First-principles data

GW (G0W0@LDA) predicts that antifluorite beryllium carbide (+2.4% biaxial strain in the (110) plane, other dimensions held) has a calculated bandgap energy of 2.0 eV.
GGA-PBE gives a sheet of In4TeS3 (+1% biaxial strain in its plane) (remark: doubtful) an electron affinity χ of 3.9 eV.
GGA-PBEsol predicts that a 2D sheet of Ga4S3Se (+1.6% uniaxial strain in its plane, at right angles to a shortest lattice vector) has a strain energy per atom of 1.500 meV atom⁻¹ and a uniaxial membrane stress (negative in compression) of 1.179 N/m.
revPBE gives a 2D sheet of Ge2SSe (+4.8% biaxial strain in its plane) (remark: doubtful: it relaxed to a cell whose proportions differ from the given one's by over 8%) a valence band maximum below the vacuum level of 5.1 eV.
GGA-PBEsol gives W2MoO9 (P4/mmm) (at 8 GPa) a density of electronic states g(E) within roughly 0.4 eV on either side of the Fermi level of 0.204 states/eV per atom.
GGA-PBEsol gives Ir2CoAl3 (C2/m) a magnetic moment of 0.0 Bohr magnetons per atom.
LDA gives Co4B3 (C2/c) a formation enthalpy of -0.4 eV/atom.
GGA-PBE gives Ge2IN (Pmn2_1, orthorhombic) a calculated bandgap energy of 0.8 eV.
r²SCAN predicts that AsSiW (P4/nmm, tetragonal) has a compression modulus of 178 GPa.
HSE06@PBE gives Ge3O8Pb5 (Cm, monoclinic) a calculated lowest direct bandgap of 1.786 eV.
When CsO2 (I4/mmm) is measured, the volume is 24.55 Å³/atom (diffraction). LDA gives tetragonal CsO2 (I4/mmm) an average volume per atom of 21 A^3/atom.
PET-OMat-S (machine-learned potential) gives Hf2N5Nb3 (R-3m, rhombohedral) an average volume per atom of 11 A^3/atom.
GGA-PBE predicts that HfO6Si2 (C2, monoclinic) has a formation enthalpy of -3.0 eV/atom.
As measured, unstrained NbN (hexagonal) has a density of 8.4 g/cm³. As measured, unstrained NbN (δ (NbN II), hexagonal, P63/mmc) has a = 2.968, c = 5.535 Å (X-ray powder diffraction). GGA-PBEsol gives delta′-NbN (P63/mmc) (+0.5% biaxial strain in the (0001) plane) an a of 2.972 Å, a cell parameter along the c axis of 5.489 Å, a ρ_calc of 8.455 g/cm3, a mean nearest-neighbour distance of 2.197 Å, a shortest Nb–X distance (X in the first shell) of 2.197 Å and a d_max from Nb to its first coordination shell of 2.197 Å.
MACE-MPA-0 (machine-learned potential) gives NiPt2Si4Ti (Pm, monoclinic) a modulus of rigidity (Hill average) of 54.96 GPa and a VRH-averaged elastic modulus E of 147.1 GPa.
GGA-PBEsol gives Ag2CoCu (Pmm2, orthorhombic) (-3% biaxial strain in the (001) plane) an a of 2.581 Å, a lattice parameter b of 4.303 Å, a cell parameter along the c axis of 4.921 Å, a ρ_calc of 10.28 g/cm3, a mean nearest-neighbour distance of 2.581 Å and a shortest Co–X distance (X in the first shell) of 2.581 Å.
MACE-MPA-0 (machine-learned potential) gives SrCuOS (Pmmm) a formation enthalpy of -1.3 eV/atom.
MACE-MPA-0 (machine-learned potential) predicts that Br3Cl3K2Re (R3m, rhombohedral) (+3% shear strain between [0001] and [1-100]) has a strain energy per atom of -2.436 meV atom⁻¹ and a tangential stress of 0.217 GPa.
GGA-PBEsol gives Co6Zr7 (R-3m, rhombohedral) a calculated bandgap energy of 0.0 eV.
Experiment gives TiC (Fm-3m) a volume of 10.13 Å³/atom (diffraction). LDA predicts that rocksalt titanium monocarbide (Fm-3m, cubic) has an average volume per atom of 10 A^3/atom.
vdW-DF2 gives rhombohedral AlBiO3 (-1.2% uniaxial strain along [0001]) an electron effective mass m* of 0.43 m0.
HSE06@PBE predicts that Cd3S4Zn (Pm, monoclinic) (+1% biaxial strain in the (001) plane) has a calculated bandgap energy of 2.2 eV.
WC gives hexagonal sodium antimonide (P6_3/mmc, hexagonal) (-1.5% biaxial strain in the (0001) plane) (remark: without LO-TO splitting) a highest optical phonon frequency at Γ of 212 cm-1.
GGA-PBE gives CSeTiZn (R3m, rhombohedral) (on the lattice of ZnTiCS) a compression modulus of 81 GPa.
AM05 predicts that monoclinic sodium hydroxide has an elastic Debye temperature θD of 420.8 K.
GGA-PBE gives CSi9 (I-4m2, tetragonal) a lowest Γ-point phonon frequency excluding acoustic modes (imaginary reported as negative) of 106.1 cm-1.
GGA-PBEsol gives Ge2Se2SnTe (Imm2, orthorhombic) an average volume per atom of 25 A^3/atom.
rSCAN predicts that cementite (iron carbide) (Pnma, orthorhombic) has a density of electronic states g(E) within roughly 0.4 eV on either side of the Fermi level of 0.594 states/eV per atom, a DOS spin polarization near EF of -40.84 % and a largest atomic spin magnetic moment of 2.514 Bohr magnetons.
GFN1-xTB (tight binding) predicts that GeSi3 (Pmn21) (-1.5% biaxial strain in the (001) plane) has an average volume per atom of 22 A^3/atom.
PW91 gives a sheet of SnGeTe4 a calculated bandgap energy of 0.0 eV.
GGA-PBE gives Co4Al3Fe (Im-3m) an average volume per atom of 12 A^3/atom.
GGA-PBEsol gives Fe4Ni (Fmmm) (-2% biaxial strain in the (001) plane) a d_max from Fe to its first coordination shell of 2.433 Å and a perpendicular strain ε⊥ along the (001) normal of 1.557 %.